Calculated properties

With DFT (r2SCAN), we obtain for a substitutional Fe impurity at the Pt site (FePt) in MoPtPdNi (#99) (1-in-8 replacement) a density of states within about 0.4 eV of the Fermi level of 0.837 states/eV per atom, a spin polarisation near the Fermi level of -4.92 %, a net spin moment of the cell of 3.791 μB and a largest spin moment on one atom of 3.226 μB.

Calculations on the CoNi₃Cu₂ (1 0 0) surface (#31) (t_film = 7.4 Å) with hybrid DFT (HSE06) yield a net moment of 0.74 μB/atom.

Calculations on the AuCrTe₂ (112̄0) surface (#166) (t_film = 9.9 Å) with HSE12s (remark: doubtful: this k-mesh is coarse for a metal) yield a work function of 5.61 eV.

With optB88-vdW, we obtain for a substitutional In impurity at the Pd site (InPd) in high-pressure cubic palladium(II) fluoride (1-in-8 replacement) (remark: doubtful: it includes the strain energy of another functional's geometry) a substitution energy of -3.53 eV.

With r2SCAN+rVV10, we obtain for Co₇NiCu₄ (#156) a density of states within about 0.4 eV of the Fermi level of 0.688 states/eV per atom, a spin polarisation near the Fermi level of -55.77 % and a largest spin moment on one atom of 1.846 μB.

Calculations on the FePt₅Zn₄ (1 1 0) surface (#123) (t_film = 4.0 Å) with hybrid DFT (HSE06) (remark: doubtful: it includes the strain energy of another functional's geometry) yield a surface energy of 1.74 J/m2.

Calculations on the BaSr₈Ca₄ (1 0 0) surface (#87) (t_film = 22.1 Å) with SOGGA yield a density of states within about 0.2 eV of the Fermi level of 1.376 states/eV per atom.

With DFT (r2SCAN), we obtain for the (010) surface of CuCd2InSe4 (Cm) (4.2 Å film) a calculated smallest direct gap of 1.519 eV. As measured, bulk CuCd2InSe4 (alloy, F-43m) has a band gap of 1.05 eV.

Calculations on the Ti₃AgTe₆ (112̄0) surface (#148) (t_film = 9.8 Å) with GAM yield a calculated band gap of 0.00 eV.

With DFT (LDA), we obtain for the (110) surface of SrCaO2 (P4/mmm) (12.4 Å film) an electron affinity of 0.37 eV.

With OFR2, we obtain for a (101) film of Ir3Si (about 11 Å thick, with Pt for the outermost Ir) (remark: doubtful: the average over energy may be far from the value at the Fermi level itself, and can even change the other way) a density of states within about 0.2 eV of the Fermi level of 0.801 states/eV per atom.

With r2SCAN+rVV10, we obtain for the NiAl₁₂ (0 0 1) surface (#204) (t_film = 11.2 Å) (remark: doubtful) a density of states within about 0.2 eV of the Fermi level of 0.374 states/eV per atom.

Calculations on a neutral missing Ga atom (VGa) (next to 4 P) in In₄Ga₂P₅As (#6) (24-atom simulation cell) with DFT (r2SCAN) (remark: doubtful: the moment doesn't fit the electron count, so bands are partly filled on this k-mesh) yield a net spin moment of the cell of 1.37 μB and a largest spin moment on one atom of 0.370 μB.

With hybrid DFT (HSE06), we obtain for the (010) surface of Mn2TiSe4 (Cm) (3.5 Å film) an electron affinity of 4.20 eV.

With hybrid DFT (HSE06), we obtain for the Rh₅Cu (1 1 0) surface (#123) (t_film = 3.8 Å) a calculated band gap of 0.00 eV.

Calculations on a substitutional Hg impurity at the Ag site (HgAg) in AgCN₄H₄ (#2) (1-in-4 replacement) with DFT (PBEsol) (remark: doubtful: it includes the strain energy of another functional's geometry) yield a substitution energy of 0.71 eV.